PET-OMat-S (machine-learned potential) run on β-bismuth tetratitanate, +2% (001) biaxial strain finished: lowest optical phonon frequency at Γ (imaginary shown as negative) = -55.66 cm-1
PBEsol run on NbPtGe in P6_3mc, no. 186 finished: formation energy per atom = -0.5 eV per atom
r²SCAN+rVV10 run on HfVS2Se2 in C2/m, no. 12 finished: density of electronic states g(E) within roughly 0.2 eV on either side of the Fermi level = 0.324 states/eV per atom, spin polarization around the Fermi energy = 72.32 %, largest local magnetic moment (spin contribution) = 1.342 Bohr magnetons
HSE06 run on PtAu2Zn in I-4m2 finished: density of electronic states g(E) within roughly 0.2 eV on either side of the Fermi level = 0.201 states/eV per atom, average v_F = 12.94 10⁵ m/s
HSE06 run on BaLu2S4 in Fd-3m, no. 227 finished: volume = 29 Å³ per atom; vs experiment: BaLu2S4 (Pnma): volume = 24.44 Å³/atom (293 K, diffraction)
PBEsol run on ScAl4AgSe8 in R3m, no. 160 finished: isotropic shear modulus μ (Hill approximation) = 23.51 GPa, Hill-averaged Young's modulus = 63.44 GPa, highest Gamma-point phonon wavenumber of the calculated cell = 369.4 cm-1, alloy formation enthalpy from the F-43m parent compounds Sc5AgSe8 and Al5AgSe8 = 14.80 meV/atom, Poisson's ratio (Voigt–Reuss–Hill average) = 0.349, polycrystalline longitudinal elastic wave velocity v_l = 4.611 km s⁻¹
HSE06 run on Y3Sc2In2N7 in I4/mmm, no. 139 finished: volume = 13 Å³ per atom
PBEsol run on NbTa2Mo6 in P-31m, no. 162 finished: bulk resistivity at room temperature = 5 μΩ·cm
optPBE-vdW run on BaRhAsO6 in P312, on the lattice of BaRhSbO6 finished: largest local magnetic moment (spin contribution) = 0.988 Bohr magnetons
PBEsol run on Co2Ni4AlGe5 in I4/mmm, no. 139 finished: density of electronic states g(E) within roughly 0.4 eV on either side of the Fermi level = 0.554 states/eV per atom, spin polarization around the Fermi energy = -15.30 %, isotropic shear modulus μ (Hill approximation) = 26.70 GPa, Hill-averaged Young's modulus = 75.98 GPa, stiffness matrix element C11 = 212.1 GPa, stiffness matrix element C12 = 136.7 GPa
r²SCAN+rVV10 run on ordered Hf0.5Zr0.5Cl2 in Pm, no. 6 (remark: doubtful: it includes the strain energy of another functional's geometry) finished: alloy formation enthalpy from the R3m parent compounds ZrCl2 and HfCl2 = 0.045 meV/atom
r2SCAN run on Ca6SnS8 in Fm-3m, no. 225 (remark: without LO-TO splitting) finished: ω_max(Γ) = 286 cm-1
LDA run on Mg2HgZnTe3Se in Pm finished: B_0 = 46 GPa
r2SCAN run on HfNbC in Fmmm finished: formation energy per atom = -0.3 eV per atom
MACE-MPA-0 (machine-learned potential) run on Sr2ScBiO6 in I4/m, no. 87 finished: volume = 14 Å³ per atom
HSE06 run on WNi6Zn in P4/mmm, no. 123, -1% (001) biaxial strain finished: lowest optical phonon frequency at Γ (imaginary shown as negative) = 129.3 cm-1
r2SCAN run on In3GaP2As2 in Amm2 finished: formation energy per atom = -0.4 eV per atom
PBEsol run on MoNbAl6 in C2/m, no. 12 finished: volume = 15 Å³ per atom
B1WC run on InAl5AsSb5 in P3m1, no. 156 finished: theoretical direct band gap = 1.325 eV
PET-OMAD-S (machine-learned potential) run on Ga2Al2NP3 in C2 finished: Debye temperature from elastic constants = 502.8 K
PET-MAD-S 1.6 (machine-learned potential) run on Pb4Se2STe in Cm finished: volume = 30 Å³ per atom
HSE06 run on Mo3AlGa2Sb3 in Fmm2 finished: volume = 17 Å³ per atom
HSE06 run on LaIrAl5 in P4/mmm, no. 123 finished: density of electronic states g(E) within roughly 0.2 eV on either side of the Fermi level = 0.202 states/eV per atom
PBEsol run on ZrSi2Ge in I4/mmm, no. 139 finished: formation energy per atom = -0.3 eV per atom